Computed values

GeSi3 [P3m1]; DFT-PBEsol; GH: 58.60 GPa; Young's modulus E in the Hill approximation: 143.7 GPa; second-order elastic constant C11: 175.9 GPa; second-order elastic constant C12: 50.32 GPa; second-order elastic constant C13: 33.72 GPa
NaCl-type ScSb, +1% biaxial strain in the (110) plane, other dimensions held; DFT (LDA); near-Fermi-level density of states (DOS, window half-width ≈ 0.2 eV): 0.186 states/eV per atom; ⟨vF⟩: 6.638 10⁵ m/s
LiMgPtSn intermetallic [No. 216]; PET-OMAD-S (machine-learned potential); average volume per atom: 16.5 Å3/atom [lab value: volume = 16.36 Å³/atom (diffraction)]
MoAl3 [Pm-3m]; DFT-PBE; net spin moment: 0.20 μ_B/atom
wurtzite BP [No. 186], at 16 GPa; B3LYP; calculated lowest direct bandgap: 4.329 eV [lab value: BP (F-43m): smallest direct gap = 4.25 eV (film, photo- and electroreflectance)]
half-Heusler LiZnN; DFT (LDA); average volume per atom: 9.2 Å3/atom [lab value: volume = 9.67 Å³/atom (diffraction)]
trigonal Mg3Sb2, at 3 GPa; PBE+D4; average volume per atom: 24.8 Å3/atom [lab value: Mg3Sb2 (P-3m1) at ambient pressure: volume = 26.18 Å³/atom (diffraction)]
face-centered cubic Pd; DFT (LDA); average volume per atom: 14.1 Å3/atom [lab value: volume = 14.75 Å³/atom (diffraction)]
rock salt ZnO, at 3 GPa; DFT (LDA); effective mass of electrons: 0.19 m0 [lab value: ZnO (P63mc) at ambient pressure: electron mass = 0.23 m_e (single crystal, bare mass, nearly isotropic, cyclotron resonance)]
C15 Pt2La; DFT-PBE; near-Fermi-level density of states (DOS, window half-width ≈ 0.2 eV): 0.374 states/eV per atom
zinc blende ZnSe [No. 216], +1% biaxial strain in the (001) plane; DFT-PBEsol; K0: 63 GPa [lab value: unstrained ZnSe (F-43m): bulk modulus = 61.8 GPa]
K2Sb2Al2O7 [No. 164]; rev-vdW-DF2; effective mass of electrons: 0.70 m0
zircon-type LuVO4 [No. 141], at 6 GPa; DFT-PBEsol; GH: 57.35 GPa; Young's modulus E in the Hill approximation: 155.2 GPa; second-order elastic constant C11: 319.3 GPa; second-order elastic constant C12: 78.34 GPa; second-order elastic constant C13: 111.4 GPa
ScAgSn intermetallic [No. 216]; DFT-PBEsol; Hill-averaged Poisson ratio: 0.302; isotropic aggregate VP: 4.536 km/s; transverse sound velocity vt of the polycrystalline aggregate: 2.414 km/s; Debye characteristic temperature from elastic data: 286.1 K; ⟨vF⟩: 3.505 10⁵ m/s
cubic V3Si; DFT-PBEsol; lowest zone-center optical phonon frequency (negative if imaginary): 95.67 1/cm
AlBAs2 [No. 160], at 10 GPa; DFT-PBEsol; lattice parameter along the a axis: 3.545 angstrom; cell parameter along the c axis: 18.24 angstrom; volumetric mass density: 4.708 g/cm3; mean nearest-neighbour (NN) spacing: 2.122 angstrom; shortest bond length from B to its first coordination sphere: 2.025 angstrom; longest B bond length in the first coordination shell: 2.136 angstrom